First-principles data

Calculations on a neutral tungsten-on-selenium antisite (WSe) (site 4 of 7) in MoW<sub>3</sub>SSe<sub>7</sub> in Pm (24-atom host supercell) with DD-r²SCANH (remark: doubtful: the moment doesn't fit the electron count, so bands are partly filled on this k-mesh) yield a calculated largest E<sub>g</sub> near the Fermi energy of 0.502 eV, a calculated ε(lowest unoccupied) − ε(highest occupied) of 0.000 eV, a total magnetization of the cell of 1.5 μB and a largest local magnetic moment (spin contribution) of 1.040 μB. Calculations on wurtzite-derived Zn<sub>2</sub>PN<sub>3</sub> with PBEsol+D3(BJ) yield a calculated largest E<sub>g</sub> near the Fermi energy of 2.660 eV and a calculated ε(lowest unoccupied) − ε(highest occupied) of 2.660 eV. Measurements on it find a band gap of 4.2 eV (powder, N K-edge X-ray emission and absorption spectroscopy). With r2SCAN, we obtain for a neutral silicon-on-sulfur antisite (SiS) (site 1 of 3) in Eu<sub>2</sub>SiS<sub>4</sub> (europium thiosilicate) in P2<sub>1</sub>/m (28-atom host supercell) a calculated largest E<sub>g</sub> near the Fermi energy of 0.359 eV and a calculated ε(lowest unoccupied) − ε(highest occupied) of 0.000 eV. With HSE06, we obtain for Mo<sub>2</sub>BaK<sub>2</sub>O<sub>8</sub> in R-3m a calculated largest E<sub>g</sub> near the Fermi energy of 5.909 eV and a calculated ε(lowest unoccupied) − ε(highest occupied) of 5.909 eV. With LDA, we obtain for AlGaInP<sub>3</sub> in P2<sub>1</sub> a calculated largest E<sub>g</sub> near the Fermi energy of 1.331 eV and a calculated ε(lowest unoccupied) − ε(highest occupied) of 1.331 eV. With HSE06, we obtain for arsenic substituting for oxygen (As<sub>O</sub>) (4-fold site) in α-zinc orthovanadate (1/16 substitution) a calculated largest E<sub>g</sub> near the Fermi energy of 1.099 eV, a calculated ε(lowest unoccupied) − ε(highest occupied) of 0.135 eV, a total magnetization of the cell of 1 μB and a largest local magnetic moment (spin contribution) of 0.351 μB. In the lab, undoped Zn3V2O8 (Cmce) shows a band gap of 2.96 eV (powder, UV-vis absorption edge with integrating sphere). With HSE06, we obtain for zirconium substituting for hafnium (ZrHf) in AlNi<sub>2</sub>Hf<sub>2</sub>Sb in Fdd2 (1/8 substitution) a calculated largest E<sub>g</sub> near the Fermi energy of 0.678 eV and a calculated ε(lowest unoccupied) − ε(highest occupied) of 0.678 eV. With PBEsol, we obtain for Al substituting for B in BaSb2B2O7 in R32 (1 in 6) (remark: doubtful: the cell isn't fully relaxed) a calculated largest E<sub>g</sub> near the Fermi energy of 2.519 eV and a calculated ε(lowest unoccupied) − ε(highest occupied) of 2.519 eV. With HSE06, we obtain for S substituting for P (site 4 of 8) in Ga5Al3P8 in Cm (1 in 16) a calculated largest E<sub>g</sub> near the Fermi energy of 1.926 eV and a calculated ε(lowest unoccupied) − ε(highest occupied) of 0.000 eV. With HSE06, we obtain for germanium substituting for aluminum (GeAl) (site 4 of 5) in Al<sub>5</sub>GaP<sub>5</sub>As in P3m1 (1/20 substitution) (remark: doubtful) a calculated largest E<sub>g</sub> near the Fermi energy of 1.104 eV, a total magnetization of the cell of 0.500 μB and a largest local magnetic moment (spin contribution) of 0.008 μB. Calculations on SnMgRbCs in Amm2 with DD-r²SCANH yield a calculated largest E<sub>g</sub> near the Fermi energy of 0.828 eV and a calculated ε(lowest unoccupied) − ε(highest occupied) of 0.828 eV. Calculations on As substituting for O (site 1 of 4) in Sr3Sn2O7 in Cmcm (1 in 28) with HSE06 yield a calculated largest E<sub>g</sub> near the Fermi energy of 1.650 eV, a calculated ε(lowest unoccupied) − ε(highest occupied) of 1.650 eV, a total magnetization of the cell of 1 μB and a largest local magnetic moment (spin contribution) of 0.450 μB. With TM, we obtain for YZn3N3 in P63/mmc a calculated largest E<sub>g</sub> near the Fermi energy of 0.546 eV and a calculated ε(lowest unoccupied) − ε(highest occupied) of 0.546 eV. Calculations on lead substituting for bismuth (PbBi) in InBi<sub>2</sub>S<sub>4</sub>Cl in C2/m (1/6 substitution) with HSE06 yield a calculated largest E<sub>g</sub> near the Fermi energy of 1.939 eV, a calculated ε(lowest unoccupied) − ε(highest occupied) of 0.275 eV, a total magnetization of the cell of 0.999 μB and a largest local magnetic moment (spin contribution) of 0.152 μB. With HSE06, we obtain for alpha-silver gallium oxide a calculated largest E<sub>g</sub> near the Fermi energy of 2.049 eV and a calculated ε(lowest unoccupied) − ε(highest occupied) of 2.049 eV. As measured, AgGaO2 (R-3m) has a band gap of 2.38 eV (α, delafossite). With HSEsol, we obtain for selenium substituting for nitrogen (SeN) in AgCNS in Pnnm (12.5% Se-doped) a calculated largest E<sub>g</sub> near the Fermi energy of 1.897 eV, a calculated ε(lowest unoccupied) − ε(highest occupied) of 1.897 eV, a total magnetization of the cell of 1 μB and a largest local magnetic moment (spin contribution) of 0.372 μB. When AgCNS (C2/c) is measured, the band gap is 3.4 eV (powder, nanostructure, diffuse reflectance).